Computed values

Q: What does DFT-r2SCAN give for monoclinic GaAl₂AsSb₂ (Cm, #8)?
A: The lattice constant a is 7.352 Å, the b-axis length is 12.74 Å and the lattice parameter c is 4.255 Å.

Q: What does DFT-PBEsol give for Ga substituting for Ge in GeSSe (C2) (1 in 12)?
A: The lattice constant a is 10.97 Å, the b-axis length is 5.669 Å, the lattice parameter c is 5.507 Å, the ⟨d⟩ from the doped site to its 4 NNs is 2.359 Å and the per-atom volume change ΔV/V0 is -1.496 %.

Q: What does DFT (LDA) give for α-LiAlO2 (R-3m)?
A: The lattice constant a is 2.779 Å and the lattice parameter c is 13.97 Å.
In experiments on it, a = 2.799, c = 14.18 Å.

Task: estimate the rev-vdW-DF2 result for Nb2W2Se5Te3 (P3m1).
Answer: lattice constant a 3.460 Å and lattice parameter c 26.62 Å

Q: What does DFT-r2SCAN give for a Hf dopant on a Ti site (Hf_Ti) in orthorhombic LiLaTi₂O₆ (Pmm2, #25) (1 out of 8)?
A: The lattice constant a is 3.900 Å, the b-axis length is 7.810 Å, the lattice parameter c is 3.970 Å, the ⟨d⟩ from the doped site to its 6 NNs is 2.050 Å and the per-atom volume change ΔV/V0 is 2.065 %.

Q: What does DFT-r2SCAN give for monoclinic TaW₂N₃ (Pm, #6)?
A: The lattice constant a is 2.884 Å, the b-axis length is 2.889 Å, the lattice parameter c is 7.646 Å, the density is 15.67 g/cm³, the avg. NN distance rNN is 2.201 Å and the avg. distance from N to its 6 NNs is 2.206 Å.

Q: What does DFT-r2SCAN give for orthorhombic ordered Sn₀.₂₅Ge₀.₇₅ (Pmn2₁, #31)?
A: The lattice constant a is 4.163 Å, the b-axis length is 13.68 Å and the lattice parameter c is 7.237 Å.

Task: estimate the DFT-PBE result for hexagonal Hf₄InAlC₂ (P-6m2, #187).
Answer: lattice constant a 3.298 Å and lattice parameter c 14.64 Å